First-principles data

- hexagonal Sr2FeCuP2 in No. 187: HSE06 (remark: not the ground state) atomic volume 21.6 Å³/atom
- orthorhombic In2Ga2AlSb5 in No. 20: PET-OMat-S+D3(BJ) (machine-learned potential) atomic volume 31.2 Å³/atom
- trigonal Ga2Al4As3N3 in No. 156: GGA-PBEsol atomic volume 16.0 Å³/atom
- Nb2O5 in P-1, at 8 GPa: r2SCAN+D3(BJ) atomic volume 10.7 Å³/atom; vs experiment: Nb2O5 (C2/c) at ambient pressure: volume 11.91 Å³/atom (diffraction)
- tetragonal Zr4GaB in No. 124, at 5 GPa: optPBE-vdW atomic volume 17.9 Å³/atom
- PdSe in R-3m: LDA atomic volume 18.3 Å³/atom; vs experiment: PdSe (P42/mbc): volume 19.50 Å³/atom (153 K, diffraction)
- Nb3ZnIn2 in P4/mmm, at 6 GPa: PET-OMAD-S (machine-learned potential) atomic volume 17.1 Å³/atom
- orthorhombic In2SnSe in No. 31: MACE-MPA-0 (machine-learned potential) atomic volume 34.0 Å³/atom
- trigonal MgSnZnSe3 in No. 156: GGA-PBEsol atomic volume 21.7 Å³/atom
- GeC in P3m1, -3% biaxial strain in the (0001) plane: rev-vdW-DF2 atomic volume 12.1 Å³/atom
- Cu2ZnSnS4 in Pmn21, +1.2% biaxial strain in the (010) plane: SevenNet-l3i5 (machine-learned potential) atomic volume 20.6 Å³/atom; vs experiment: unstrained Cu2ZnSnS4 (I-4): volume 20.02 Å³/atom (293 K, diffraction)
- monoclinic FeCoB2 in No. 11, ordering with P21/m symmetry, 40% of pairs unlike: PET-OMat-S (machine-learned potential) atomic volume 7.9 Å³/atom
- cubic In2Ga2PAs3 in No. 216: GGA-PBEsol atomic volume 24.8 Å³/atom
- monoclinic As2SO2 in No. 5, (001) in-plane biaxial strain of +4.5%: HSE06+D3 atomic volume 21.9 Å³/atom
- CaLaCuS3 in Cmcm: BEEF-vdW atomic volume 23.0 Å³/atom
- Rb3RhH6 in Fm-3m: r²SCAN atomic volume 16.4 Å³/atom
- orthorhombic PbGe2Si5 in No. 25, at 2 GPa: r2SCAN+rVV10 atomic volume 22.3 Å³/atom
- orthorhombic ScTaO4 in No. 65, uniaxial [010] strain of -2%: SevenNet-0 (machine-learned potential) atomic volume 12.1 Å³/atom
- VZrCN in R3m: PET-OMAD-S (machine-learned potential) atomic volume 10.4 Å³/atom
- rhombohedral La4Ag2InGa in No. 166: r²SCAN atomic volume 28.5 Å³/atom
- tetragonal BaSrCl4 in No. 123: GAM atomic volume 31.7 Å³/atom
- monoclinic AgCdGaTe2Se in No. 9, (100) in-plane biaxial strain of +3%: MACE-MPA-0 (machine-learned potential) atomic volume 32.4 Å³/atom
- monoclinic In3GaAs3Bi in No. 8: PET-MAD-S 1.6+D3(BJ) (machine-learned potential) atomic volume 28.8 Å³/atom
- tetragonal CO2 in No. 136, P42/mnm starting geometry: MACE-MPA-0+D3(BJ) (machine-learned potential) (remark: doubtful: it relaxed to a cell whose proportions differ from the given one's by over 8%) atomic volume 17.1 Å³/atom; vs experiment: CO2 (Pa-3): volume 14.82 Å³/atom (150 K, diffraction)